First-principles data

| crystal | space group | observed | functional | mean atomic volume [Å³/atom] |
|---|---|---|---|---|
| C₁₃H₁₀O₃ | P1̄, no. 2 | - | r²SCAN+rVV10 | 9.1 |
| Ru1 Se1 Te1 | P2₁/c, no. 14 | - | r2SCAN | 20.7 |
| Sc1 Ta1 Zr14 | Amm2, no. 38 | - | r2SCAN | 23.1 |
| Y2Au4AlSi3 | P-4m2 | - | r2SCAN | 18.6 |
| Bi1 Pd1 Sb1 | Pmn2₁, no. 31 | - | r²SCAN+rVV10 | 25.0 |
| Cs1 P2 S8 Ti1 | Cc, no. 9 | volume = 26.80 Å³/atom (220 K, diffraction) | r²SCAN+rVV10 | 26.8 |
| Co1 Ge1 | P6₃/mmc, no. 194 | - | r2SCAN | 13.4 |
| LaAg₃(CN)₆·3H₂O | P6₃/mcm, no. 193 | volume = 14.81 Å³/atom (213 K, diffraction) | r²SCAN+rVV10 | 13.7 |